DFT results

| crystal | symmetry | case | theory | remark | result | expt. |
|---|---|---|---|---|---|---|
| barium magnesium antimonide BaMg2Sb2 | P-3m1 | - | r²SCAN+rVV10 | - | crystallographic density Dx 4.44 g/cc; energy above the lowest-energy combination of other phases -112 meV per atom; cohesive energy Ec 3.25 eV/atom | density = 4.47 g/cm³ (Al2CaSi2 type, X-ray density) |
| InSe: monolayer InSe with 2 O added and 1 Se removed, structure 4deeea | - | - | PBEsol | - | energy relative to the initial configuration 0.22 eV | - |
| Si: the Si(001) surface with 2 Ge, 1 Sb and 1 Si added, structure 5fcd54 | - | - | r²SCAN | - | energy relative to the initial configuration -0.05 eV | - |
| vacancy (CN = 4 site) neighboring Sc and Hf (Y2O3 host, Δμ(O) = −4 eV) | - | - | r²SCAN (Freysoldt) | - | trap depth Et for the first electron 2.40 eV; relaxation energy (1st e⁻) 1.02 eV; defect correlation energy U 0.747 eV; binding energy (BE) -0.208 eV | - |
| CsCl-type VMn | - | - | r²SCAN+rVV10 | - | V/N 12.9 Å3/atom | volume = 12.19 Å³/atom (diffraction) |
| Al2Ga2As3P with a thickness of 1.15 µm and a doping concentration of 1 × 10¹⁵ cm⁻³ | - | - | band-to-band tunnelling in the simulated diode, from HSE06-matched PBE bands | an upper limit | log₁₀ of the tunnelling current density Jt at the breakdown voltage -20 A/cm² | - |
| cuprostibite (Cu2Sb) | - | (001) slab | GGA-PBE | - | specific surface energy 0.42 J/m² | - |
| calcite CaCO3 | R-3c | - | r²SCAN | - | ε∞ (r2SCAN) 2.63 | electronic permittivity = 2.182 (calcite, along c, extrapolated from visible refractive index, refractive index dispersion) |
| Nb3CuPb | P4/nmm | - | r²SCAN | - | crystallographic density Dx 9.42 g/cc; cohesive energy Ec 5.11 eV/atom; electronic DOS g(EF) 0.648 per eV per atom | - |
| Li2Ac3Rh7 intermetallic | R-3m | (01-18) slab | r²SCAN | - | work function Φ 3.04 eV | - |
| barium strontium iron oxide BaSrFe2O6 | P4/mmm | - | r²SCAN | - | calculated band gap 0.00 eV | - |
| RbLuSe2 | R-3m | - | the study of doping limits (r²SCAN+rVV10, against HSE06's band edges) | - | Fermi-level limit for hole doping, measured upward from the top of the valence band -0.67 eV; CBM energy minus n-type Fermi-level pinning energy -0.77 eV | - |